Computed values

Q: What does r2SCAN+rVV10 with independent particles and HSE06's gap give for Li4Br3Cl (Pm-3m) (gap: HSE06, wavelength: 193, thickness: 500)?
A: The polarization anisotropy of the absorption onset is 0.00 eV, the optical absorption coefficient α at 193 nm is 0.00 per μm, the ε∞ (IPA) is 3.26 and the reciprocal dispersive power is 41.1.

Q: What does r2SCAN, of the electrons alone, at long wavelengths give for CsTlO2 (C2/c)?
A: The refraction index is 1.886 and the optical anisotropy Δn is 0.336.

Q: What does r²SCAN give for NaOs2P2 (I4/mmm)?
A: The r2SCAN plasma frequency is 4.07 eV, the 300 K resistivity of 8-nm-wide square nanowires calculated with the r²SCAN functional is 45.4 μΩ-cm, the resistivity due to phonon scattering at 77 K, calculated with Ziman's formula is 6.19 μΩ-cm, the r2SCAN phonon-limited TCR at 300 K is 0.37 % per K, the electron transport lifetime τtr at 300 K (Drude model, r2SCAN) is 7.7 fs and the maximum-to-minimum directional resistivity ratio from the r²SCAN functional is 2.14.

Q: What does r²SCAN give for KTl(CN)4 (I41/a)?
A: The ΔEf is 0.34 eV/atom.

Q: What does r²SCAN give for Li2MgSi (P6_3mc)?
A: The volume is 17.2 Å³/atom.

Task: estimate the a symmetry test for piezoelectricity result for BaMgH4 (Cmcm).
Answer: maximum shear piezoelectric coefficient 0.0 pC/N

Q: What does r²SCAN give for ScAuSi (P6_3mc)?
A: The ΔEf is -0.80 eV/atom.

Task: estimate the PBEsol, for the best-conducting or the mean polarisation result for BaRu2Sb2 (I4/mmm) (wavelength: 633, thickness: 10) (remark: above a zero of ε1 at 1.29 eV that is too damped to count).
Answer: lowest plasmon energy ħω_p (highest-conductivity or averaged polarization) 11.37 eV

Q: What does HSE06, on the structure from r2SCAN, of the electrons alone, at long wavelengths give for HT-CuCN (R3m)?
A: The Δn (HSE06) is 0.492 and the n (HSE06) is 1.812.
In the lab, CuCN (orthorhombic, C2221) shows a refractive index of 2.07 (at 589 nm, greatest principal value).

Task: estimate the r²SCAN result for SrAg4Sb2 (R-3m).
Answer: volume 23.5 Å³/atom
Experimentally, SrAg4Sb2 (R-3m) has a volume of 23.19 Å³/atom (295 K, diffraction).

Q: What does r2SCAN+rVV10 give for Sn4TeSe7 (P3m1)?
A: The net magnetization is 0.00 μB/atom.

Task: estimate the r²SCAN result for YbCuAl (P-62m).
Answer: net magnetization 0.00 μB/atom

Task: estimate the r²SCAN result for TlBa2TaO6 (R-3).
Answer: mass per unit volume 8.40 g/cm³, decomposition energy ΔEd (compound minus competing phases) -38 meV atom⁻¹ and cohesive energy Ec 5.79 eV/atom

Q: What does r²SCAN give for SrBi (Cmcm)?
A: The net magnetization is 0.00 μB/atom.

Task: estimate the r2SCAN+rVV10 result for Hg2O (Cmcm).
Answer: ΔEf -0.26 eV/atom

Q: What does r²SCAN give for CaThTa2O8 (C2)?
A: The mass per unit volume is 8.13 g/cm³, the decomposition energy ΔEd (compound minus competing phases) is 29 meV atom⁻¹ and the cohesive energy Ec is 7.38 eV/atom.